Calculated properties

## L12 FeNi3 [Pm-3m, no. 221]
AM05 results
bulk modulus: 225 GPa

## MoF5 [C2/m, no. 12]
DFT (PBEsol) results
remark: it relaxed far from the starting structure
cell parameter a: 10.188 Å
b: 14.574 Å
cell length c: 6.164 Å
unit cell parameter beta: 87.48 degrees
measured: a = 9.65, b = 14.245, c = 5.31 Å (293 K, powder XRD, on the paper's own axes)

## LaFe4Sb12 [Im-3]
rev-vdW-DF2 results
volume per atom: 22.5 A^3/atom

## Ba2BiFeS5 [Pnma, no. 62]
DFT (LDA) results
formation enthalpy: -1.22 eV atom⁻¹

## AlB2-type CrB2 [P6/mmm, no. 191]
r²SCAN+D3 results
local spin moment on Cr: 1.85 μ_B
measured: ordered moment 0.5 μB (hexagonal C32 (AlB2-type), single crystal, for Cr, neutron scattering)

## olivine-type LiNiPO4
revPBE+D3 results
remark: D3 may have made this false
formation enthalpy: -1.82 eV atom⁻¹

## Sc3CrO6 [R-3, no. 148]
DFT (r2SCAN) results
cell parameter a: 8.771 Å
cell length c: 10.213 Å
measured: a = 8.82, c = 10.22 Å

## Eu3Fe5O12 [Ia-3d, no. 230]
r²SCAN0 results
cell parameter a: 12.445 Å
measured: a = 12.498 Å (garnet)

## perite (PbBiO2Cl)
DFT (r2SCAN) results
formation enthalpy: -1.42 eV atom⁻¹

## Ba4Ge3S9Cl2 [P6_3, no. 173]
vdW-DF-cx results
cell parameter a: 9.728 Å
cell length c: 11.992 Å
measured: a = 9.82, c = 12.054 Å (hexagonal)

## matlockite-type BaClF
revPBE+D3 results
cell parameter a: 4.407 Å
cell length c: 7.303 Å
measured: a = 4.394, c = 7.225 Å (diffraction)

## Heusler Rh2CuSn [Fm-3m, no. 225]
r²SCAN+D4 results
volume per atom: 14.4 A^3/atom
measured: volume 14.51 Å³/atom (diffraction)

## hexagonal La2O2S [P-3m1, no. 164], r²SCAN-relaxed geometry
G₀W₀@r²SCAN, plus r²SCAN's shift by spin-orbit coupling results
calculated band gap Eg: 4.64 eV

## eulytite (Bi4Si3O12)
DFT (r2SCAN) results
remark: of the electrons alone, at long wavelengths
optical index n: 1.98
n_max − n_min: 0.000
measured: refractive index 2.05 (eulytine, at 589 nm)

## 3R-LaCuO2
DFT (PBEsol) results
formation enthalpy: -2.31 eV atom⁻¹

## D022 TaPd3 [I4/mmm]
hybrid DFT (HSE06) results
formation enthalpy: -0.58 eV atom⁻¹
measured: formation enthalpy -144.4 kJ/mol (direct synthesis calorimetry at 1473 K)

## IrSe2 [Pnma, no. 62]
PBE0 results
formation enthalpy: -0.51 eV atom⁻¹

## CdI2-type TiCl2 [P-3m1]
r²SCAN0 results
calculated direct band gap: 4.23 eV

## Ba3NiTa2O9 [P-3m1]
DFT (PBE) results
ε∞: 5.36

## AsI3 [R-3, no. 148], based on the r²SCAN-rVV10 crystal structure
G₀W₀@r²SCAN results
calculated band gap Eg: 3.13 eV
measured: band gap 2.08 eV (293 K, indirect, optical absorption)

## BaMn2P2 [I4/mmm]
vdW-DF2 results
P-wave velocity: 4.35 km/s
S-wave velocity VS: 2.51 km/s
Debye temperature TD: 294 K
measured: Debye temperature 348 K (ThCr2Si2-type tetragonal, single crystal, calorimetric, low-temperature heat capacity)

## Ir2S3 [Pbcn]
DFT (PBEsol) results
formation enthalpy: -0.46 eV atom⁻¹
measured: formation enthalpy -244.5 kJ/mol (298 K)

## NbBr5 [P-1, no. 2]
HSE06+D3 results
cell parameter a: 6.413 Å
b: 7.006 Å
cell length c: 9.537 Å
interaxial angle alpha: 108.85 degrees
unit cell parameter beta: 90.96 degrees
unit cell angle ∠(a, b): 116.05 degrees

## dimorphite (As4S3) [Pnma]
vdW-DF3-opt2 results
elastic stiffness c33: 17.2 GPa
elastic stiffness c44: 8.8 GPa
elastic stiffness c66: 7.9 GPa

## CsGdZnTe3 [Cmcm, no. 63]
DFT (r2SCAN) results
cell parameter a: 4.449 Å
b: 17.086 Å
cell length c: 11.807 Å
measured: a = 4.416, b = 16.715, c = 11.699 Å (153 K, diffraction, on the paper's own axes)

## Lu5Sn3 [P6_3/mcm, no. 193]
DFT (r2SCAN) results
cell parameter a: 8.704 Å
cell length c: 6.355 Å

## tetragonal WSi2 [I4/mmm, no. 139]
PBE0 results
isotropic shear modulus: 219 GPa
orientation-averaged Young's modulus: 506 GPa
isotropic Poisson ratio ν: 0.156
elastic stiffness c11: 478 GPa
elastic stiffness c12: 125 GPa
elastic stiffness c13: 99.9 GPa
measured: shear modulus 204 GPa, Young's modulus 467.9 GPa, Poisson's ratio 0.14, C11 442.8 GPa, C12 121.7 GPa, C13 81 GPa

## Na6Si3OS8 [P21/c]
HSEsol results
calculated band gap Eg: 4.56 eV
measured: Na6Si3OS8 (monoclinic): band gap 3.57 eV

## hcp Tl
r²SCAN+D4 results
bulk modulus: 34 GPa
measured: bulk modulus 35.9 GPa (300 K)

## sphalerite-type CdTe, based on the r²SCAN-rVV10 crystal structure
G0W0 and the Wannier-Mott model, for the lowest exciton, which may be dark or indirect results
remark: with the binding by the Wannier–Mott model
calculated optical band gap: 1.78 eV
measured: band gap 1.45 eV (cubic)

## La2Hf2O7 pyrochlore
BLYP results
remark: without LO-TO splitting
highest Γ-point phonon frequency: 714 cm⁻¹
measured: highest zone-centre phonon 755 cm⁻¹ (pyrochlore, powder, highest Raman-active mode, F2g, Raman spectroscopy)

## antifluorite K2Se
MS2 results
volume per atom: 37.5 A^3/atom
measured: volume 37.69 Å³/atom (diffraction)